Calculations on PtAgZn2 (Fm-3m) with GGA-PBEsol yield a lowest Γ-point phonon frequency excluding acoustic modes (imaginary reported as negative) of 108.3 1/cm.
Calculations on In4AlAs3Sb2 (R3m) (-1.5% biaxial strain in the (0001) plane) with r²SCAN yield a lowest Γ-point phonon frequency excluding acoustic modes (imaginary reported as negative) of 28.25 1/cm.
With GGA-PBEsol, we obtain for tetragonal SnGeSi4 (I-4m2, no. 119) ([110]–[001] shear strain: +3.6%) a lowest Γ-point phonon frequency excluding acoustic modes (imaginary reported as negative) of 75.15 1/cm.
Calculations on tetragonal Li2BaSbP (I4mm, no. 107) with PET-MAD-S 1.6 (machine-learned potential) yield a lowest Γ-point phonon frequency excluding acoustic modes (imaginary reported as negative) of 90.15 1/cm.
Calculations on orthorhombic YPb2 (Cmcm, no. 63) ((100) plane strained biaxially by +1.5%) with PET-MAD-S 1.6 (machine-learned potential) yield a lowest Γ-point phonon frequency excluding acoustic modes (imaginary reported as negative) of 27.72 1/cm.
With GGA-PBEsol, we obtain for cubic CoAl2 (Fm-3m, no. 225) (fixed PtAl2 cell) a lowest Γ-point phonon frequency excluding acoustic modes (imaginary reported as negative) of 199.5 1/cm.
Calculations on trigonal zinc monoxide (P3m1, no. 156) with r²SCAN yield a lowest Γ-point phonon frequency excluding acoustic modes (imaginary reported as negative) of 49.46 1/cm, an isotropic average of the lattice thermal conductivity tensor at 300 K of 35.45 W/m·K, a κL (⊥ c, 300 K) of 37.79 W/m·K and an average lattice thermal conductivity of the isotopically pure crystal at 300 K of 39.11 W/m·K. Experimentally, ZnO (P63mc) has a thermal conductivity of 60 W/(m K) (300 K). Experimentally, ZnO (wurtzite, P63mc) has a thermal conductivity of 60 W/(m K) (in the basal plane).
Calculations on BaSrAg4Ge2Si2 (Amm2) (+4.5% biaxial strain in the (001) plane, other dimensions held) with r²SCAN yield a lowest Γ-point phonon frequency excluding acoustic modes (imaginary reported as negative) of 35.18 1/cm.